Relaxed structures from a DFT study of K on Zr's site in ZrO2 (P21/c)

They can include metastable forms and reference structures, such as a clean host or a free molecule. Learned potentials proposed many of the starting structures, and made any amorphous part.

A periodic cell (KO48Zr23, charge +1), relaxed in r2SCAN with forces of up to 0.30 eV/Å left:
72
Lattice="6.0144 -5.2253 -5.2696 6.0144 5.2253 -5.2696 3.4302 0 10.5104" pbc="T T T"
O 8.48 0.867 -7.005
Zr 10.247 -0.243 -6.809
O 8.979 -1.863 -5.916
O 10.946 1.258 -5.385
O 6.268 -1.328 -5.165
O 11.403 -1.261 -5.154
O 8.076 1.862 -4.34
Zr 9.897 -2.329 -4.104
Zr 12.135 0.206 -3.786
Zr 6.854 0.127 -3.743
O 8.719 -0.72 -3.544
O 8.175 2.909 -3.283
O 7.984 -3.095 -3.018
O 5.343 1.32 -2.796
O 10.589 1.321 -2.777
O 5.2 -3.835 -2.641
O 5.832 -1.303 -2.575
O 10.978 -1.346 -2.54
O 5.66 3.83 -2.49
O 7.954 -4.22 -2.037
O 12.932 1.001 -1.954
O 7.618 0.804 -1.809
O 2.494 0.888 -1.756
Zr 9.387 -0.167 -1.558
Zr 14.585 -0.195 -1.56
Zr 4.259 -0.197 -1.542
Zr 6.532 -2.827 -1.274
Zr 6.539 2.446 -1.232
O 8.213 -1.676 -0.831
O 8.196 3.719 -0.847
O 2.996 -1.602 -0.628
O 10.066 1.33 -0.184
O 4.896 1.302 -0.138
O 5.465 -1.273 0.026
O 10.504 -1.232 0.106
O 7.319 -3.612 0.596
O 12.436 1.647 0.721
O 7.282 1.77 0.704
Zr 4.03 -2.491 1.011
Zr 8.921 -2.369 1.025
Zr 8.99 2.864 1.046
K 1.44 -0.008 1.116
Zr 6.102 0.286 1.426
Zr 11.191 0.23 1.508
O 7.697 -0.932 1.82
O 12.783 -0.979 1.916
O 7.769 4.277 1.862
O 9.665 -3.865 2.387
O 4.482 1.294 2.448
O 9.614 1.383 2.449
O 4.838 -1.313 2.64
O 10.024 -1.295 2.693
O 10.146 3.912 2.658
O 6.838 0.981 3.34
Zr 8.488 -0.193 3.729
Zr 3.594 -0.162 3.839
Zr 10.672 -2.745 3.975
Zr 5.675 -2.849 4.125
Zr 10.729 2.459 4.068
Zr 5.678 2.467 4.16
O 7.292 -1.642 4.478
O 7.179 3.714 4.537
O 9.245 -3.853 4.984
O 9.286 1.201 5.108
O 4.141 1.303 5.127
O 9.522 3.77 5.139
O 4.599 -1.25 5.354
O 6.475 1.678 6.013
Zr 8.165 -2.508 6.357
Zr 8.11 2.892 6.363
Zr 5.277 0.224 6.796
O 6.907 -0.976 7.148

A periodic cell (KO48Zr23, charge +1), relaxed in r2SCAN with forces of up to 0.35 eV/Å left:
72
Lattice="6.0144 -5.2253 -5.2696 6.0144 5.2253 -5.2696 3.4302 0 10.5104" pbc="T T T"
O 8.499 0.87 -7.075
Zr 10.246 -0.235 -6.843
Zr 7.326 2.425 -6.368
O 8.983 -1.858 -5.93
O 10.909 1.277 -5.374
O 6.284 -1.297 -5.19
O 11.379 -1.255 -5.166
O 8.086 1.847 -4.412
Zr 9.952 2.669 -4.258
Zr 4.762 -2.493 -4.171
Zr 9.865 -2.313 -4.1
Zr 6.907 0.225 -3.786
Zr 12.134 0.211 -3.795
O 8.721 -0.718 -3.53
O 7.985 -3.102 -3.047
O 5.312 1.306 -2.799
O 10.573 1.319 -2.766
O 5.215 -3.843 -2.645
O 5.833 -1.295 -2.608
O 10.975 -1.347 -2.553
O 5.658 3.793 -2.507
O 8.444 3.452 -2.177
O 7.992 -4.16 -2.004
O 12.924 0.97 -1.961
O 2.495 0.894 -1.806
O 7.616 0.859 -1.823
Zr 4.241 -0.232 -1.577
Zr 9.378 -0.162 -1.561
Zr 14.605 -0.199 -1.579
Zr 6.517 -2.795 -1.282
Zr 6.396 2.379 -1.199
O 8.204 -1.657 -0.842
O 8.005 3.865 -0.786
O 2.958 -1.548 -0.586
O 4.876 1.279 -0.15
O 10.051 1.337 -0.177
O 5.434 -1.301 -0.014
O 10.511 -1.232 0.079
O 7.294 -3.586 0.598
O 12.445 1.644 0.697
O 7.278 1.771 0.702
Zr 8.937 -2.386 1.002
Zr 9.018 2.807 1.103
K 1.372 -0.088 1.241
Zr 6.11 0.232 1.402
Zr 11.205 0.227 1.489
O 7.739 -0.92 1.789
O 7.793 4.289 1.783
O 12.797 -0.98 1.884
O 9.651 -3.886 2.379
O 4.493 1.294 2.424
O 9.613 1.357 2.467
O 4.95 -1.311 2.57
O 10.041 -1.318 2.67
O 10.153 3.885 2.653
O 6.813 0.934 3.34
Zr 8.497 -0.206 3.713
Zr 3.662 -0.143 3.733
Zr 10.68 -2.755 3.966
Zr 5.682 -2.854 4.111
Zr 5.68 2.46 4.142
O 7.307 -1.664 4.462
O 7.192 3.684 4.486
O 9.265 -3.861 4.984
O 9.225 1.22 5.103
O 4.138 1.302 5.118
O 9.508 3.784 5.129
O 4.535 -1.275 5.293
O 6.456 1.672 6
Zr 8.1 2.871 6.331
Zr 5.253 0.21 6.771
O 6.878 -1.009 7.13

A periodic cell (KO48Zr23, charge -1), relaxed in r2SCAN with forces of up to 0.25 eV/Å left:
72
Lattice="6.0144 -5.2253 -5.2696 6.0144 5.2253 -5.2696 3.4302 0 10.5104" pbc="T T T"
O 8.513 0.923 -7.041
Zr 10.307 -0.192 -6.858
Zr 7.373 -2.815 -6.33
O 9.083 -1.649 -6.144
O 10.945 1.271 -5.355
O 6.212 -1.289 -5.156
O 11.473 -1.225 -5.192
O 8.143 -3.242 -4.5
O 8.096 1.821 -4.362
Zr 9.836 -2.336 -4.244
Zr 6.858 0.102 -3.723
Zr 12.104 0.196 -3.744
O 8.712 -0.739 -3.512
O 8.145 2.874 -3.309
O 5.356 1.278 -2.806
O 10.545 1.344 -2.751
O 5.249 -3.805 -2.643
O 5.892 -1.355 -2.542
O 10.988 -1.326 -2.544
O 5.639 3.746 -2.489
O 7.618 0.759 -1.764
O 2.573 0.898 -1.818
O 12.824 0.892 -1.828
O 7.791 -4.358 -1.627
Zr 4.292 -0.213 -1.54
Zr 9.4 -0.203 -1.547
Zr 14.579 -0.177 -1.542
Zr 6.557 -2.885 -1.159
Zr 6.553 2.423 -1.203
O 8.282 -1.771 -0.851
O 8.275 3.533 -0.858
O 3.015 -1.61 -0.64
O 4.944 1.306 -0.158
O 10.049 1.298 -0.145
O 5.458 -1.24 0.073
O 10.54 -1.237 0.118
O 7.248 1.809 0.795
O 12.359 1.756 0.775
O 7.204 -3.413 0.864
Zr 4.019 -2.462 1.04
Zr 8.966 -2.366 1.114
Zr 8.991 2.861 1.062
K 1.18 -0.022 1.452
Zr 11.196 0.234 1.526
Zr 6.069 0.3 1.481
O 7.767 -0.83 1.782
O 12.899 -0.837 1.751
O 7.835 4.392 1.784
O 9.687 -3.871 2.47
O 4.443 1.348 2.492
O 9.601 1.39 2.484
O 4.778 -1.28 2.645
O 10.079 -1.305 2.74
O 10.167 3.91 2.667
O 6.792 0.914 3.403
Zr 8.518 -0.21 3.729
Zr 3.468 -0.091 3.875
Zr 5.628 -2.823 4.141
Zr 5.635 2.452 4.138
Zr 10.734 2.468 4.075
O 7.288 -1.677 4.414
O 7.245 3.579 4.424
O 9.11 -3.873 5.008
O 9.285 1.213 5.115
O 4.103 1.315 5.197
O 9.544 3.788 5.152
O 4.581 -1.226 5.364
O 6.443 1.708 6.024
Zr 8.111 2.86 6.33
Zr 8.157 -2.511 6.354
Zr 5.272 0.234 6.809
O 6.95 -0.943 7.123

A periodic cell (KO96Zr47, charge +1), relaxed in r2SCAN:
144
Lattice="-4.2916 10.4506 -5.2504 -4.2916 -10.4506 -5.2504 -6.8758 0 10.5295" pbc="T T T"
O -8.916 -1.439 -7.741
O -6.655 1.001 -7.209
O -6.982 -4.467 -7.029
Zr -10.305 -0.205 -6.812
Zr -8.071 -2.807 -6.45
Zr -8.106 2.42 -6.443
O -6.4 -1.562 -6.075
O -6.416 3.578 -5.995
O -4.547 -3.954 -5.404
O -4.428 6.391 -5.372
O -4.472 1.235 -5.302
O -9.672 1.263 -5.321
O -9.185 -1.271 -5.14
O -7.285 1.607 -4.574
O -7.32 -3.47 -4.486
O -7.343 6.885 -4.467
Zr -10.749 -2.395 -4.172
Zr -5.546 -7.707 -4.144
Zr -5.629 -2.39 -4.139
Zr -5.676 2.801 -4.139
Zr -5.654 8.07 -4.145
Zr -8.481 -5.011 -3.778
Zr -3.391 -4.999 -3.747
Zr -8.541 0.201 -3.74
Zr -3.354 0.214 -3.664
Zr -3.47 5.302 -3.697
Zr -8.551 5.42 -3.724
O -6.785 -6.141 -3.463
O -6.823 -0.906 -3.409
O -6.857 4.271 -3.381
O -11.991 -0.931 -3.346
O -10.083 -3.91 -2.77
O -4.962 -3.865 -2.759
O -4.972 6.504 -2.783
O -10.125 1.311 -2.698
O -4.959 1.332 -2.717
O -5.06 -9.023 -2.627
O -4.452 -6.494 -2.53
O -9.637 -1.361 -2.513
O -4.493 -1.333 -2.513
O -9.639 3.846 -2.475
O -4.493 3.858 -2.512
O -7.751 -4.349 -1.859
O -2.601 -4.295 -1.852
O -7.77 0.905 -1.829
O -2.608 0.893 -1.826
O -7.775 6.111 -1.821
O -12.982 0.858 -1.701
Zr -6.049 -5.472 -1.542
Zr -11.218 -0.221 -1.502
Zr -6.052 -0.22 -1.514
Zr -6.061 5.013 -1.511
Zr -8.916 -2.844 -1.155
Zr -3.835 -2.836 -1.095
Zr -8.971 2.377 -1.073
Zr -3.801 2.381 -1.081
Zr -8.956 7.613 -1.093
O -7.258 -6.937 -0.767
O -7.241 -1.748 -0.808
O -2.24 -1.638 -0.774
O -7.265 3.498 -0.776
O -2.061 3.455 -0.846
O -7.276 8.751 -0.759
O -12.459 -1.639 -0.594
O -12.45 3.344 -0.62
O -5.362 6.515 -0.153
O -10.52 -3.973 -0.145
O -5.414 -3.984 -0.109
O -5.391 1.272 -0.105
O -10.533 6.471 -0.098
O -10.6 1.255 -0.038
O -10.047 -6.495 0.098
O -4.894 -6.534 0.102
O -10.008 -1.281 0.105
O -4.951 -1.282 0.128
O -4.908 3.956 0.101
O -10.074 3.946 0.182
O -8.198 -8.75 0.83
O -8.218 -3.529 0.812
O -8.219 1.725 0.833
O -3.031 1.7 0.796
O -8.201 6.944 0.829
O -13.376 -3.435 0.957
Zr -6.457 -7.671 1.102
Zr -11.427 -2.528 1.052
Zr -6.478 -2.43 1.119
Zr -6.464 2.828 1.104
K -14.024 -0.037 1.186
Zr -11.592 2.871 1.257
Zr -9.33 -5.076 1.524
Zr -9.367 0.218 1.531
Zr -4.25 0.207 1.524
Zr -9.38 5.466 1.556
O -7.694 -0.919 1.823
O -2.591 -0.926 1.839
O -7.674 4.342 1.828
O -12.763 4.449 1.796
O -7.696 -6.217 1.924
O -13.298 -2.379 1.995
O -13.477 2.108 2.34
O -10.884 -3.95 2.507
O -5.845 -3.939 2.529
O -5.853 1.319 2.503
O -10.956 6.588 2.523
O -10.97 1.293 2.559
O -10.522 -6.591 2.698
O -5.361 -1.38 2.743
O -10.653 -1.348 2.692
O -5.32 3.855 2.714
O -10.467 9.111 2.711
O -10.484 3.87 2.794
O -3.517 0.87 3.43
O -8.629 -4.436 3.492
O -8.675 0.818 3.47
O -8.618 6.113 3.521
Zr -12.111 -5.457 3.744
Zr -6.9 -0.234 3.728
Zr -6.88 4.989 3.693
Zr -6.918 -5.518 3.8
Zr -12.092 5.018 3.769
Zr -11.891 -0.208 3.916
Zr -9.929 -8.009 4.027
Zr -4.66 2.372 4.138
Zr -9.879 7.662 4.117
Zr -9.8 -2.897 4.164
Zr -9.789 2.389 4.2
O -8.114 -1.759 4.425
O -8.073 3.455 4.411
O -11.348 -9.098 5.038
O -6.236 1.261 5.115
O -11.085 8.969 5.193
O -10.876 -6.498 5.365
O -10.863 -1.301 5.407
O -5.788 -1.274 5.363
O -10.935 3.855 5.412
O -9.08 -3.487 6.045
O -9.041 1.721 6.083
Zr -7.345 -2.403 6.345
Zr -7.332 2.818 6.321
Zr -5.099 0.194 6.772
O -8.522 4.374 7.022
O -8.527 -0.914 7.111
O -6.671 1.324 7.696
Zr -7.771 -0.239 9.017

A periodic cell (KO48Zr23, charge +1), relaxed in HSE06:
72
Lattice="6.0144 -5.2253 -5.2696 6.0144 5.2253 -5.2696 3.4302 0 10.5104" pbc="T T T"
O 8.489 0.879 -7.026
Zr 10.242 -0.235 -6.812
O 8.963 -1.869 -5.891
O 10.959 1.261 -5.388
O 6.253 -1.337 -5.153
O 11.384 -1.252 -5.142
O 8.09 1.853 -4.352
Zr 9.897 -2.315 -4.094
Zr 12.141 0.215 -3.784
Zr 6.855 0.12 -3.738
O 8.717 -0.721 -3.52
O 8.177 2.884 -3.348
O 7.98 -3.126 -2.993
O 5.355 1.315 -2.802
O 10.61 1.327 -2.78
O 5.198 -3.825 -2.636
O 5.83 -1.302 -2.574
O 10.968 -1.343 -2.528
O 5.635 3.806 -2.472
O 7.962 -4.206 -2.041
O 12.94 1.006 -1.964
O 7.623 0.815 -1.818
O 2.5 0.898 -1.771
Zr 9.384 -0.165 -1.559
Zr 14.577 -0.202 -1.566
Zr 4.255 -0.202 -1.546
Zr 6.54 -2.823 -1.276
Zr 6.538 2.435 -1.221
O 8.211 -1.666 -0.82
O 8.198 3.71 -0.841
O 2.999 -1.601 -0.635
O 10.078 1.333 -0.19
O 4.909 1.296 -0.141
O 5.458 -1.271 0.029
O 10.493 -1.228 0.119
O 7.328 -3.616 0.587
O 12.442 1.638 0.707
O 7.287 1.763 0.698
Zr 4.035 -2.495 0.999
Zr 8.915 -2.361 1.025
Zr 8.984 2.867 1.04
K 1.444 -0.02 1.11
Zr 6.1 0.294 1.432
Zr 11.196 0.234 1.511
O 7.69 -0.935 1.828
O 12.784 -0.977 1.927
O 7.764 4.272 1.871
O 9.68 -3.857 2.381
O 4.496 1.302 2.447
O 9.631 1.391 2.439
O 4.811 -1.305 2.64
O 10.014 -1.289 2.704
O 10.138 3.917 2.662
O 6.847 0.992 3.337
Zr 8.478 -0.196 3.73
Zr 3.592 -0.163 3.85
Zr 10.666 -2.742 3.971
Zr 5.681 -2.855 4.127
Zr 10.729 2.455 4.062
Zr 5.681 2.469 4.165
O 7.286 -1.637 4.485
O 7.171 3.718 4.551
O 9.248 -3.852 4.97
O 9.302 1.186 5.099
O 4.152 1.302 5.12
O 9.508 3.754 5.132
O 4.586 -1.247 5.358
O 6.477 1.678 6.008
Zr 8.162 -2.505 6.356
Zr 8.1 2.887 6.365
Zr 5.281 0.226 6.801
O 6.906 -0.973 7.152

A periodic cell (KO48Zr23, charge +1), relaxed in DD-RSH-CAM with forces of up to 0.10 eV/Å left:
72
Lattice="6.0144 -5.2253 -5.2696 6.0144 5.2253 -5.2696 3.4302 0 10.5104" pbc="T T T"
O 8.498 0.884 -7.039
Zr 10.247 -0.227 -6.813
O 8.954 -1.864 -5.877
O 10.97 1.271 -5.388
O 6.239 -1.346 -5.146
O 11.366 -1.242 -5.126
O 8.098 1.845 -4.367
Zr 9.894 -2.308 -4.09
Zr 12.149 0.221 -3.788
Zr 6.854 0.117 -3.739
O 8.713 -0.73 -3.505
O 8.171 2.871 -3.379
O 7.988 -3.132 -2.982
O 5.365 1.309 -2.817
O 10.622 1.329 -2.787
O 5.21 -3.823 -2.637
O 5.823 -1.3 -2.568
O 10.955 -1.343 -2.515
O 5.622 3.794 -2.456
O 7.977 -4.193 -2.03
O 12.943 1.008 -1.971
O 7.628 0.823 -1.831
O 2.509 0.908 -1.79
Zr 9.377 -0.165 -1.556
Zr 14.57 -0.208 -1.561
Zr 4.249 -0.2 -1.546
Zr 6.547 -2.82 -1.279
Zr 6.54 2.424 -1.223
O 8.207 -1.658 -0.811
O 8.198 3.704 -0.841
O 2.996 -1.595 -0.631
O 4.931 1.299 -0.153
O 10.09 1.333 -0.199
O 5.447 -1.269 0.031
O 10.483 -1.228 0.127
O 7.331 -3.61 0.586
O 12.449 1.633 0.696
O 7.294 1.759 0.689
Zr 4.03 -2.494 0.996
Zr 8.913 -2.356 1.026
Zr 8.983 2.866 1.04
K 1.377 -0.028 1.16
Zr 6.103 0.296 1.427
Zr 11.202 0.234 1.507
O 7.686 -0.936 1.834
O 12.784 -0.976 1.936
O 7.764 4.268 1.877
O 9.697 -3.846 2.369
O 4.511 1.305 2.44
O 9.653 1.399 2.428
O 4.796 -1.304 2.645
O 10.006 -1.285 2.713
O 10.129 3.926 2.669
O 6.857 0.998 3.324
Zr 8.471 -0.202 3.73
Zr 3.589 -0.164 3.854
Zr 10.668 -2.742 3.971
Zr 5.685 -2.861 4.127
Zr 10.729 2.457 4.062
Zr 5.687 2.464 4.161
O 7.278 -1.634 4.495
O 7.163 3.721 4.559
O 9.254 -3.854 4.954
O 9.324 1.168 5.082
O 4.168 1.302 5.113
O 9.494 3.737 5.132
O 4.572 -1.245 5.364
O 6.487 1.67 5.999
Zr 8.16 -2.506 6.359
Zr 8.091 2.889 6.373
Zr 5.283 0.226 6.801
O 6.903 -0.98 7.161
